Calculated properties

hexagonal CdS, +0.5% uniaxial strain along [1-100]
functional: Stillinger-Weber (force field)
volume: 24.9 Å³ per atom
experiment: unstrained CdS (P63mc): volume 25.12 Å³/atom (diffraction)

monoclinic KNa2SbSe3S (Cm, no. 8)
functional: PET-MAD-S 1.6 (machine-learned potential)
energy of formation: -0.97 eV per atom

SrMg5 (F-43m)
functional: LDA
lowest optical phonon at the zone centre (negative if imaginary): 103.8 cm⁻¹

Li5AuO2Te (P4/mmm)
functional: r2SCAN+D3(BJ)
remark: doubtful: it includes the strain energy of another functional's geometry
energy of formation: -1.42 eV per atom

tetragonal Zr5Hg (P4/mmm, no. 123), on the lattice of Zr5Zn
functional: MS-PBEl
density of states within about 0.2 eV of the Fermi level: 1.274 states/eV per atom

orthorhombic LaYRhCu (Amm2, no. 38)
functional: r2SCAN
energy of formation: -0.52 eV per atom

tetragonal MgCdZn2Te4 (I-42m, no. 121)
functional: PBEsol
volume: 30.7 Å³ per atom

monoclinic MgZn5CdSe7 (Cm, no. 8)
functional: HSE06
volume: 24.4 Å³ per atom

tetragonal BaCaAg2Te2F2 (P4mm, no. 99), on the lattice of BaSrAg2Te2F2
functional: r2SCAN
remark: without LO-TO splitting
top optical phonon: 247 cm⁻¹

tetragonal Sr2GeTe2F2 (P-4m2, no. 115)
functional: PBEsol+SOC
lowest optical phonon at the zone centre (negative if imaginary): 36.30 cm⁻¹

rhombohedral Ba2SrW2O9 (R-3m, no. 166)
functional: PBEsol
calculated band gap: 2.71 eV

trigonal TaTi3S4Se4 (P3m1, no. 156)
functional: r2SCAN+D3(BJ)
volume: 20.7 Å³ per atom

monoclinic PbGe2Te3 (Cm, no. 8), +2% biaxial strain in the (001) plane
functional: PBEsol
remark: without LO-TO splitting
top optical phonon: 139 cm⁻¹

rhombohedral Sr2Rh3Al (R-3m, no. 166)
functional: PET-OMat-S (machine-learned potential)
energy of formation: -0.45 eV per atom

Ba2GaNbO6 (Fm-3m)
functional: GW (G0W0@HSE06)
calculated band gap: 5.25 eV

Sn3Si2 (Imm2), +0.5% uniaxial strain along [010]
functional: SevenNet-l3i5 (machine-learned potential)
energy relative to the unstrained cell: 0.127 meV/atom
uniaxial stress, positive in tension: 0.281 GPa

orthorhombic Hf2VIrO8 (Cmm2, no. 35)
functional: r2SCAN
volume: 11.3 Å³ per atom

NaInO2 (I-42d)
functional: AK13
calculated band gap: 3.08 eV
experiment: NaInO2 (rhombohedral delafossite, R-3m): band gap 3.9 eV (powder, diffuse reflectance spectroscopy)

rhombohedral BaMg2Au (R3m, no. 160)
functional: HSE06
density of states within about 0.2 eV of the Fermi level: 0.531 states/eV per atom
mean Fermi velocity: 5.883 10⁵ m/s

monoclinic ZrTiTa4Mo6 (C2/m, no. 12)
functional: r2SCAN
density of states within about 0.4 eV of the Fermi level: 1.010 states/eV per atom

rhombohedral LiFeZrSnO6 (R3, no. 146)
functional: OFR2
remark: not the ground state; doubtful: the cell isn't fully relaxed
hole mass (harmonic mean over directions): 2.544 m_e
largest spin moment on one atom: 4.003 μB
energy of mixing from LiFeSn2O6 and LiFeZr2O6 in the R3 structure: 21.79 meV/atom

tetragonal Sc2Ti2BiSb (I4mm, no. 107)
functional: r2SCAN
lattice constant a: 4.075 Å
lattice constant c: 15.55 Å
density: 6.641 g/cm³
mean distance to the nearest neighbour: 2.912 Å

Ba3SrCaO5 (Cm)
functional: r2SCAN
remark: doubtful
hole mass (harmonic mean over directions): 1.014 m_e

Zn2SnS2Se (P3m1)
functional: LDA
hole mass (harmonic mean over directions): 0.259 m_e